[DFT (PBEsol)] BaHg in No. 166: bulk modulus B_0 = 29 GPa
[DFT (PBEsol)] CaGaSnH in No. 156: bulk modulus B_0 = 47 GPa
[DFT (PBEsol)] LaAg in No. 221: bulk modulus B_0 = 58 GPa; vs experimental value: bulk modulus = 48.9 GPa (270 K, from measured elastic constants)
[PET-OMAD-S (machine-learned potential)] AgAl3 in No. 139: bulk modulus B_0 = 84 GPa
[DFT (PBEsol)] D022 TaAl3: bulk modulus B_0 = 139 GPa
[DFT (PBEsol)] ZrRuNiSi2 in I-4m2: bulk modulus B_0 = 197 GPa
[DFT (PBE)] rock-salt HfB: bulk modulus B_0 = 173 GPa
[PET-OMat-S (machine-learned potential)] TaRuRhTi in No. 99: bulk modulus B_0 = 215 GPa
[DFT (PBEsol)] La3YN in No. 221: bulk modulus B_0 = 57 GPa
[DFT (PBEsol)] Ti3InGe in No. 221: bulk modulus B_0 = 95 GPa
[PET-OMAD-S (machine-learned potential)] AlGaN2 in No. 166: bulk modulus B_0 = 253 GPa
[DFT-LDA] Pd3Pb in No. 221: bulk modulus B_0 = 177 GPa